Simulation summary

formula & space group & case & functional & remark & result & measured \\
\hline
Al7P3Bi2Sb2 & R3m & - & PET-OMAD-S (machine-learned potential) & - & volume 25.7 Å³/atom & - \\
Ti3ReAu2 & P4/mmm & - & r²SCAN & - & density 12.21 g/cm³; mean distance to the nearest neighbour 2.741 Å; lattice constant a 3.118 Å; lattice constant c 10.12 Å; mean distance from the Au site to its 14 nearest neighbours 3.008 Å & - \\
ZnHgPb₂O₆ & R3, No. 146 & - & AM05 & - & calculated band gap 0.00 eV & - \\
Ag₂LiGaF₆ & Fm-3m, No. 225 & - & MS2 & - & hole mass (harmonic mean over directions) 2.701 m_e & - \\
ZnCd₂C₃N₆ & C2/m, No. 12 & -1% equibiaxial strain in (010) & r²SCAN & - & calculated band gap 2.75 eV & - \\
MgZr2Rh & P4mm & at 6 GPa & r²SCAN & - & volume 18.6 Å³/atom & - \\
CuAuZnGeS4 & I-4 & - & DFT-LDA & - & hole mass (harmonic mean over directions) 0.173 m_e; highest zone-centre vibration of the computed cell 365.5 cm⁻¹ & - \\
Ag₅Se & P-62m, No. 189 & - & HISS & - & density of states within about 0.2 eV of the Fermi level 0.173 states/eV per atom & - \\
MgAuZn & Imma, No. 74 & - & r²SCAN & - & formation energy -0.38 eV/atom & - \\
MoRu & Pm-3m, No. 221 & - & GGA-PBEsol & - & density of states within about 0.2 eV of the Fermi level 2.103 states/eV per atom; mean Fermi velocity 3.339 10⁵ m/s; spin polarisation near the Fermi level 7.55 %; largest spin moment on one atom 0.143 μB & - \\
layered LiMnO₂ & - & - & r²SCAN & not the ground state; without LO-TO splitting & highest zone-center phonon frequency 618 cm-1 & LiMnO2 (Pmmn): highest zone-centre phonon = 657 cm⁻¹ (powder, Raman) \\
CoTeI & Pmmn, No. 59 & - & DFT-LDA & - & lowest optical phonon at the zone centre (negative if imaginary) 55.79 cm⁻¹ & - \\
TiPtCu₂ & P4/mmm, No. 123 & - & SCAN & - & formation energy -0.41 eV/atom & - \\
Hf₄N & Pm-3m, No. 221 & - & r²SCAN & without LO-TO splitting & highest zone-center phonon frequency 482 cm-1 & - \\
Cr & Im-3m & - & PET-OMAD-S (machine-learned potential) & - & shear modulus (Hill average) 92.89 GPa; Young's modulus (Hill average) 247.6 GPa; elastic constant C11 429.6 GPa; elastic constant C12 155.4 GPa; elastic constant C44 71.24 GPa; highest zone-centre vibration of the computed cell 290.0 cm⁻¹ & shear modulus = 115 GPa (293 K, isotropic aggregate), Young's modulus = 279.1 GPa (293 K), C11 = 350 GPa (single crystal, 293 K), C12 = 67.8 GPa (single crystal, 293 K), C44 = 99 GPa (bcc, 298 K) \\
IrC₂ & Immm, No. 71 & - & GGA-PBEsol & - & formation energy 1.02 eV/atom & - \\
NaBiTi2O6 & Imm2 & - & MACE-MPA-0 (machine-learned potential) & - & lowest optical phonon at the zone centre (negative if imaginary) -99.23 cm⁻¹ & - \\
MgTe & R-3m & -3% uniaxial strain along [11-20] & r²SCAN+D3(BJ) & - & energy relative to the unstrained cell 3.577 meV/atom; uniaxial stress, positive in tension -1.178 GPa & - \\
NaSrSb & F-43m, No. 216 & - & PBEsol+D3 & doubtful & hole mass (harmonic mean over directions) 3.461 m_e & - \\
CdInAlSe₃Te & P1, No. 1 & uniaxially strained by +2.4% along [100] & PBEsol+D3(BJ) & - & calculated smallest direct gap 1.202 eV & - \\
CdSbAs & P3m1, No. 156 & - & r²SCAN & without LO-TO splitting & highest zone-center phonon frequency 166 cm-1 & - \\
LiAg₃I₄ & I-42m, No. 121 & +3% equibiaxial strain in (001) & GGA-PBEsol & - & energy relative to the unstrained cell 2.934 meV/atom; mean in-plane stress, positive in tension 0.468 GPa & - \\
Ba₂MgSeO₆ & Fm-3m, No. 225 & - & PET-OMat-S (machine-learned potential) & - & bulk modulus 121 GPa & - \\
stannite Cu₂CdSiTe₄ & - & +1.5% (001) biaxial strain, out-of-plane dimension fixed & B3LYP+SOC & - & calculated smallest direct gap 1.037 eV; energy relative to the unstrained cell 3.847 meV/atom; mean in-plane stress, positive in tension 1.330 GPa & - \\